Calculated properties

CdZnSSe (space group Pmm2), +1.6% biaxial strain in the (001) plane, other dimensions held; PBE; effective mass of electrons: 0.10 m₀
ordered Cd0.6Mg0.2Zn0.2Se0.2Te0.8 (space group C222); r²SCAN; effective mass of electrons: 0.13 m₀
ZrPbO3 (space group Pm-3m), lattice fixed to that of PbTiO3; GLLB-SC; effective mass of electrons: 0.30 m₀
ordered Ba0.5Sr0.5TeO3 (space group Pm); PBE; effective mass of electrons: 1.40 m₀
chalcopyrite CuInS2 (space group I-42d); rSCAN (remark: doubtful: the gap is so narrow that the bands may be inverted); effective mass of electrons: 0.06 m₀; vs lab value: electron mass = 0.16 m_e
InTe, isolated sheet; PBE; effective mass of electrons: 0.14 m₀
ScGe2SbTe5 (space group P3m1), +0.5% biaxial strain in the (0001) plane; rev-vdW-DF2; effective mass of electrons: 0.26 m₀
GeSi2O6 (space group C2); LDA; effective mass of electrons: 0.59 m₀